| crystal | symmetry | case | functional | remark | result | measured |
|---|---|---|---|---|---|---|
| MgBi2O4 | C2/m | 4.5 GPa | HSE06 | - | calculated direct band gap 3.315 eV; reciprocal of the direction-averaged inverse hole effective mass 0.848 mₑ | - |
| ZrTa2C | Cmmm | - | LDA | doubtful: it includes the strain energy of another functional's geometry | ΔHf -0.4 eV atom⁻¹ | - |
| Pt5Cu | P4/mmm | - | PBEsol | - | elastic tensor component C33 316.5 GPa; elastic tensor component C44 80.06 GPa; ν_VRH 0.379; polycrystalline longitudinal sound velocity 4.248 km/s; vt (polycrystal) 1.873 km/s; elastic-constant Debye temperature TD 258.5 K | - |
| B2GaAl2N5 | I-4m2 | - | HSE06 | - | calculated direct band gap 4.615 eV | - |
| Sr3AsClBr2 | P4/mmm | - | LAK | - | electron band mass 0.42 mₑ | - |
| Na2PbSiSe4 | I-42m | - | MGGAC | - | reciprocal of the direction-averaged inverse hole effective mass 0.450 mₑ; median optical transition energy 5.616 eV | - |
| SrMnSn | P4/nmm | at 0.5 GPa | HSE06 | - | calculated band gap 0.2 eV | - |
| TiMoReS6 | Cm | +3.6% [100] uniaxial strain | SCAN+rVV10 | - | density of states N(E) averaged over approximately EF ± 0.2 eV 0.171 states/eV per atom | - |
| MnB2 | R-3m | - | PBEsol | - | average volume per atom 7 Å³ per atom | MnB2 (P6/mmm): volume = 7.92 Å³/atom (diffraction) |
| InAl3P4 | Amm2 | constrained to the GaAl3P4 lattice | evGW@r2SCAN | - | calculated band gap 2.2 eV | - |
| MgCu2Zn3Si2 | P3m1 | - | OFR2 | - | calculated band gap 0.0 eV | - |
| Ag5Al4 | P-1 | - | r2SCAN | - | length of lattice vector a 5.014 Å; cell parameter along the b axis 5.016 Å; cell parameter along the c axis 6.954 Å; volumetric mass density 7.280 g/cm3; mean NN distance 2.736 Å; smallest first-neighbour distance of silver 2.726 Å | - |